Calculated properties

With r²SCAN+U, we obtain for Ca8La8CuCo7Nb8O48 in No. 1 a mean atomic volume of 12.4 A^3/atom. With HSE06, we obtain for Ca3MoN4 in No. 31 a mean atomic volume of 16.4 A^3/atom. In the lab, Ca2Ni7P4 (Pmn21) shows a volume of 13.61 Å³/atom (diffraction). With r²SCAN+rVV10, we obtain for Ca2Ni7P4 in No. 31 a mean atomic volume of 13.1 A^3/atom. In the lab, ErCo2Si2 (I4/mmm) shows a volume of 14.56 Å³/atom (295 K, diffraction). Calculations on ErCo2Si2 in No. 139 with r2SCAN yield a mean atomic volume of 14.2 A^3/atom.